{"compound": "triclinic K2InBiIBr5", "space_group": "#1", "method": "PBEsol", "lowest optical phonon frequency at Γ (imaginary shown as negative) [cm⁻¹]": 31.39, "direction-averaged optical dielectric constant": 5.127, "direction-averaged n(0)": 2.264}
{"compound": "orthorhombic Fe2PtPd", "space_group": "#65", "method": "HSE06", "mean atomic volume [Å^3/atom]": 14}
{"compound": "Pt2ZnAl", "space_group": "P4/mmm", "method": "SevenNet-0 (machine-learned potential)", "ΘD (elastic) [K]": 164.4}
{"compound": "monoclinic CoPt2Ni", "space_group": "#10", "system": "(001) plane strained biaxially by -1.2%", "method": "HSE12", "magnetization M [μB/atom]": 0.9}
{"compound": "CrB-type scandium monosilicide", "system": "under 7.5 GPa", "method": "r2SCAN", "remark": "without LO-TO splitting", "ω_max(Γ) [cm⁻¹]": 434}
{"compound": "cadmium metagermanate ilmenite", "space_group": "#148", "method": "PBEsol+D3(BJ)", "mean atomic volume [Å^3/atom]": 11, "measured": "CdGeO3 (C2/c): volume 12.98 Å³/atom (diffraction)"}
{"compound": "cubic CaMgScIn", "space_group": "#216", "method": "HSE06", "E_form [eV atom⁻¹]": -0.3}
{"compound": "K2SrSnS4", "space_group": "I-42m", "system": "-4.5% biaxial strain in the (001) plane", "method": "r2SCAN", "perpendicular strain ε⊥ along the (001) normal [%]": 1.429}
{"compound": "rhombohedral In5N2As2Sb", "space_group": "#160", "method": "r2SCAN", "D_calc [g/cm^3]": 6.070, "mean nearest-neighbour (NN) spacing [Å]": 2.406, "lattice parameter a [Å]": 4.025, "lattice parameter c [Å]": 51.12, "mean first-shell distance at the In site [Å]": 2.503}
{"compound": "cubic V2MoCr", "space_group": "#216", "system": "(001) plane strained biaxially by +3%", "method": "PET-OMat-S (machine-learned potential)", "lowest optical phonon frequency at Γ (imaginary shown as negative) [cm⁻¹]": 208.1}
{"compound": "rhombohedral PbMoF6", "space_group": "#148", "method": "r2SCAN", "remark": "doubtful: the cell isn't fully relaxed; without LO-TO splitting", "ω_max(Γ) [cm⁻¹]": 603}
{"compound": "wurtzite magnesium telluride", "system": "(0001) plane strained biaxially by -1.5%", "method": "r2SCAN", "computed Eg^dir [eV]": 3.154, "measured": "unstrained MgTe (β, wurtzite, P63mc): band gap 3.49 eV (direct)"}